At the B1WC level, As2SSe2 (R-3m) shows a calculated band gap of 1.0 eV. As measured, As2SSe2 (amorphous) has an optical gap of 1.62 eV (298 K, glass; edge at 15% transmission, 0.178 cm thick (absorption about 8 cm-1), optical transmission).
At the PET-OMat-S (machine-learned potential) level, TiAgIn (P63/mmc) (remark: without LO-TO splitting) shows a highest zone-center phonon frequency of 185 cm⁻¹.
At the LDA level, CaCu₂SiS₄ (I-42m) (uniaxially strained by +1.6% along [100]) shows an energy relative to the unstrained cell of 0.668 meV/atom and a uniaxial stress, positive in tension of 0.723 GPa.
According to SCAN, Y₂AsTe (R-3m) has a density of states within about 0.2 eV of the Fermi level of 0.368 states/eV per atom and a mean Fermi velocity of 6.248 10⁵ m/s.
At the r2SCAN+SOC level, Sc₆In₃PN₂ (C2/m) shows a density of states within about 0.4 eV of the Fermi level of 0.406 states/eV per atom.
At the LDA level, Ir₂Ni (P-3m1) shows a volume of 13 Å³ per atom.
At the GGA-PBEsol level, Sr6Se3TeS2 (C2/m) shows a transverse speed of sound in a polycrystal of 2.554 km/s and an elastic Debye temperature of 272.1 K.
According to PBEsol+SOC, ScRh₂Cu (P4/mmm) has a density of states within about 0.2 eV of the Fermi level of 1.239 states/eV per atom.
According to GGA-PBEsol, Ba₂AgCuTe₂F₂ (P-4m2) has a formation energy of -1.9 eV per atom.
According to GGA-PBEsol, GaZn₂SbSO₅ (P1) has a lowest optical phonon at the zone centre (negative if imaginary) of 69.46 cm⁻¹.
According to WC, ZrTiNb₂N₄ (Pmm2) (remark: doubtful: it includes the strain energy of another functional's geometry) has a formation energy of -1.6 eV per atom.
According to r²SCAN, zinc-blende GaAs (F-43m) (+3.6% uniaxial strain along [111], other dimensions held) (remark: without LO-TO splitting) has a highest zone-center phonon frequency of 258 cm⁻¹. Experimentally, unstrained GaAs (F-43m) has a highest zone-centre phonon of 269.1 cm⁻¹ (polycrystal, 295 K, micro-Raman).